First-principles data

crystal & space group & theory & remark & maximum zone-center phonon frequency (no LO-TO splitting) [cm⁻¹] & lab value \\
\hline
SnGe5S2Te4 & Cm & DFT-r2SCAN & without LO-TO splitting & 224 & - \\
AsSeCl & P21/m & HSE06+D3(BJ) & without LO-TO splitting & 287 & - \\
ordered In0.25Al0.75P & Amm2 & DFT-PBEsol & without LO-TO splitting & 431 & - \\
ZrWO4 & Pc & DFT-r2SCAN & without LO-TO splitting & 699 & - \\
YTiPO & P4/nmm & DFT-PBEsol & without LO-TO splitting & 498 & - \\
BaAg2GeSSe3 & P1 & PET-OMat-S (machine-learned potential) & without LO-TO splitting & 342 & - \\
MoAgZn2 & P4/mmm & DFT-PBEsol & without LO-TO splitting & 232 & - \\
KLiMgSe2 & I-4m2 & DFT-PBEsol & without LO-TO splitting & 379 & - \\
Al5P3AsSb & R3m & GFN1-xTB (tight binding) & without LO-TO splitting & 464 & - \\
CaV2O6 & C2/m & DFT-r2SCAN & without LO-TO splitting & 1001 & highest zone-centre phonon = 958 cm⁻¹ (powder, Raman spectroscopy) \\
CdPdAu6 & I4/mmm & PET-OMat-S (machine-learned potential) & without LO-TO splitting & 146 & - \\
TiAuAl & F-43m & DFT (LDA) & without LO-TO splitting & 286 & - \\